First-principles data

formula  space group  method  result  experiment
Cs₄SeTe₃Zr  P2₁/m  r2SCAN+rVV10  E_form -1.38 eV/atom  -
C₃N₃TlZn  R3̄c  hybrid DFT (HSE06)  calculated Eg^dir 4.81 eV  -
Ba2SbF2  I4/mmm  r2SCAN+rVV10  E_form -2.99 eV/atom  -
BiClO₂Sr  Cmcm  hybrid DFT (HSE06)  calculated Eg^dir 4.58 eV; calculated band-gap energy (incl. SOC) 4.22 eV; crystal density 5.98 g/cc; energy above the lowest-energy combination of other phases 7 meV atom⁻¹  band gap 3.5 eV (powder)
LuAlF6  I4/m  DFT (r2SCAN)  mean atomic volume 14.9 Å³/atom  -
Ca₃O₆U  R3̄  DFT (r2SCAN)  relative coherence contribution to the lattice thermal conductivity at 300 K (r2SCAN) 7 %; mean relative phonon linewidth at 300 K (r2SCAN) 1.6 %; r2SCAN-BTE phonon thermal conductivity at 300 K, maximised over all directions 6.31 W/m-K; phonon mean free path at 50% cumulative lattice thermal conductivity at 300 K (BTE, r2SCAN) 55.1 nm; average lattice thermal conductivity κL at 300 K without isotope scattering (Boltzmann transport equation, r2SCAN) 6.23 W/m-K; four-phonon contribution to the total scattering rate of heat-carrying phonons at 300 K (BTE, r2SCAN) 3 %  -
F₆LuRb₃  I4/mmm  r2SCAN+rVV10  net magnetic moment μ 0.00 μ_B/atom  -
CaTa2O6  Pm-3  DFT (r2SCAN)  E_form -3.20 eV/atom  -